Crystal	Space group	Case	expt.	Theory	Remark	Result
Cd3SbBr3	Pm	-	-	DFT (PBEsol)	-	bulk modulus B 12 GPa
Sr2H4SeS3	Cm	-2% uniaxial strain along [001]	-	evGW0@PBEsol	-	calculated bandgap 5.40 eV
SeO2 (selenium dioxide)	Fdd2	-	-	PET-OMAD-S (machine-learned potential)	without LO-TO splitting	highest optical phonon frequency at Γ 815 1/cm
NaCu3SSe	P3m1	-	-	DFT (PBEsol)	-	min. optical phonon freq. at Γ (imag. as negative) 47.99 1/cm
Zr3Co	Cmcm	+0.75% shear strain between [010] and [001]	-	r2SCAN meta-GGA	-	average DOS within approximately ±0.2 eV of the Fermi level 1.170 states/eV per atom; strain energy 0.145 meV per atom; shear stress 0.311 GPa
RbHgF (rubidium mercury fluoride)	P4/nmm	-	-	DFT (PBEsol)	-	Debye temperature ΘD from the average sound velocity 128.6 K
CaCO3 (calcium carbonate)	Imm2	-	CaCO3 (R-3c): volume 12.22 Å³/atom (diffraction)	r2SCAN meta-GGA	-	volume per atom 11.9 A^3/atom
Cd3ZnSe4 (cadmium zinc selenide)	P-4m2	-	-	BLYP	-	E_f -0.73 eV per atom